DFT results

VW2MoS8 (P3m1), at 1.5 GPa; PBE+D3(BJ); net spin moment: 0.06 μB/atom
orthorhombic SrGd₂Pd₆P₆ (Immm); PBE+U; net spin moment: 0.00 μB/atom
B2 FeRh (Pm-3m), -3% biaxial strain in the (001) plane; DFT (PBE); net spin moment: 2.08 μB/atom; vs experiment: unstrained FeRh (CsCl-type, Pm-3m): saturation moment per atom 1.85 μB (polycrystal, 52.0 at.% Rh; high-temperature ferromagnetic phase, extrapolated to 0 K, magnetization)
orthorhombic EuZrSe₃ (Pnma); PBE+U; net spin moment: 1.40 μB/atom
tetragonal YMn₂O₄ (I4₁/a); r2SCAN+rVV10 (remark: not the ground state); net spin moment: 1.00 μB/atom
rhombohedral FeCoC₂O₆ (R3̄), (0001)-plane biaxial strain: -2.4%; DFT-LDA; net spin moment: 0.70 μB/atom
ThCr2Si2-type PrCo₂Si₂ (I4/mmm), (001)-plane biaxial strain: -1.6%; DFT (PBE) (remark: doubtful: the cells may be in different spin or electronic states, so their differences needn't come from the stated change); net spin moment: 0.42 μB/atom
cubic manganese disulfide (Fd3̄m), +1.5% uniaxial deformation along [111], cell otherwise fixed; DFT (PBE); net spin moment: 0.96 μB/atom
rhombohedral Li₈VO₆ (R3̄), under 2.5 GPa; DFT-LDA; net spin moment: 0.07 μB/atom
orthorhombic Mn₂AlC₂ (Cmmm), cell parameters taken from Mn₂AlB₂; r2SCAN meta-GGA; net spin moment: 0.69 μB/atom
rhombohedral CdCuSn₂O₆ (R3); r2SCAN+rVV10; net spin moment: 0.10 μB/atom
rhombohedral CrCdTe₂ (R3m); DFT (PBEsol); net spin moment: 1.00 μB/atom
MnFeNi6 (P4/mmm), +0.5% biaxial strain in the (100) plane; DFT (PBEsol); net spin moment: 1.20 μB/atom
trigonal TaCo₂Cu (P3m1); DFT (PBE); net spin moment: 0.73 μB/atom
orthorhombic LuVAg (Fmm2), cell parameters taken from LuVCd; DFT (PBEsol); net spin moment: 0.00 μB/atom
Fe3Co (Cmmm); DFT-LDA; net spin moment: 2.28 μB/atom; vs experiment: Fe0.75Co0.25 (alloy, Im-3m): saturation moment per atom 2.45 μB (magnetization)
orthorhombic Mn₄V₂O₁₃ (Fmmm); PBE+U; net spin moment: 0.63 μB/atom
triclinic Re₂O₄Cl₅ (P1), biaxially strained by +1.5% in the (001) plane, cell otherwise fixed; rev-vdW-DF2; net spin moment: 0.09 μB/atom
cubic Cs₂NaFeF₆ (Fm3̄m); DFT (PBE); net spin moment: 0.50 μB/atom
tetragonal Mn₆SiSnC₂ (P4/mmm); rSCAN; net spin moment: 1.39 μB/atom
tetragonal Rb₂BaV₄O₁₂ (P4/mmm); r2SCAN meta-GGA; net spin moment: 0.00 μB/atom
TaMnRuAl (F-43m), -1.5% biaxial strain in the (001) plane, other dimensions held; DFT-LDA; net spin moment: 0.18 μB/atom
Co2NiCu2 (P3m1), +1.5% uniaxial strain along [0001], other dimensions held; DFT (PBEsol) (remark: doubtful); net spin moment: 0.76 μB/atom
tetragonal RuFe₂Co (P4/mmm); DFT (PBEsol); net spin moment: 1.98 μB/atom